Calculated properties

When Mg4HfSnO8 (#12) is calculated with MACE-MPA-0 (machine-learned potential), the shear modulus (Hill average) is 68.04 GPa, the Young's modulus (Hill average) is 175.2 GPa, the Poisson's ratio (Hill average) is 0.287, the longitudinal speed of sound in a polycrystal is 6.650 km/s, the transverse speed of sound in a polycrystal is 3.632 km/s and the elastic Debye temperature is 526.5 K.

We ran SCAN on AuCu3-type ScGa3 and found that its calculated band gap is 0.00 eV. In experiments on it, the band gap is 0 eV (a metal, no gap).

When OI-HfO2 ((100)-plane biaxial strain: +1.6%) is calculated with GGA-PBEsol, the lattice constant a is 5.062 Å, the lattice constant b is 5.333 Å, the lattice constant c is 10.23 Å, the density is 10.13 g/cm³, the mean distance to the nearest neighbour is 2.094 Å and the shortest distance from O to its first shell of neighbours is 2.051 Å. Measurements on HfO2 (Pbca) find a = 5.06, b = 10.017, c = 5.228 Å (diffraction, on the paper's own axes). Measurements on unstrained HfO2 (phase not stated) find a density of 10.108 g/cm³ (X-ray diffraction).

When InGaPAs (R3m) (+0.75% uniaxial strain along [0001]) is calculated with GFN1-xTB (tight binding), the volume is 24.5 Å³/atom.

When Sn2GeSe3 (#164) ((10-10)-plane biaxial strain: +1.5%) is calculated with PET-OMAD-S (machine-learned potential), the volume is 24.9 Å³/atom.

When HfSi (#65) (relaxed from Cmmm) is calculated with LDA, the density of states within about 0.4 eV of the Fermi level is 0.521 states/eV per atom.

We ran MACE-MPA-0 (machine-learned potential) on B6N5P (#155) (remark: doubtful: it includes the strain energy of another functional's geometry) and found that its formation energy is -0.80 eV/atom.

When Ga3AlO6 (R3) is calculated with GGA-PBEsol, the formation energy is -2.22 eV/atom.

When GaAlO3 (#167) (using the InAlO3 cell parameters) is calculated with GGA-PBEsol, the calculated band gap is 1.99 eV. In the lab, GaAlO3 (alloy, R-3c) shows a band gap of 6.45 eV (film, XPS energy-loss onset).

We ran GGA-PBE on In3GaO6 (#146) (shear strain of +4.5% between the [11-20] and [0001] directions) (remark: doubtful: the differences between the cells may be largely numerical noise or rounding) and found that its mean electron effective mass is 0.15 m_e.

When YGa2N3 (P-3m1) is calculated with PET-MAD-S 1.6 (machine-learned potential), the elastic constant C44 is 92.48 GPa, the Poisson's ratio (Hill average) is 0.303, the longitudinal speed of sound in a polycrystal is 7.045 km/s, the transverse speed of sound in a polycrystal is 3.743 km/s and the elastic Debye temperature is 559.2 K.

When Mn3Co2NiPb6 (#65) is calculated with r²SCAN (remark: doubtful: the average over energy may be far from the value at the Fermi level itself, and can even change the other way), the density of states within about 0.4 eV of the Fermi level is 0.562 states/eV per atom.

When LiAlPtSn (#216) (using the LiMgPtSn cell parameters) is calculated with MACE-MPA-0 (machine-learned potential), the bulk modulus is 76 GPa.

We ran BLYP on berlinite-type GaPO4 (remark: doubtful: it includes the strain energy of another functional's geometry) and found that its formation energy is -2.13 eV/atom. Measurements on GaPO4 (P3121) find a formation enthalpy of -1413 kJ/mol, or -2.441 eV/atom (trigonal).

We ran MACE-MPA-0 (machine-learned potential) on Os2GaP (P21) (remark: without LO-TO splitting) and found that its highest zone-center phonon frequency is 366 cm-1.

When GeC3O8 (#5) is calculated with mBJ, the hole mass (harmonic mean over directions) is 2.748 m_e.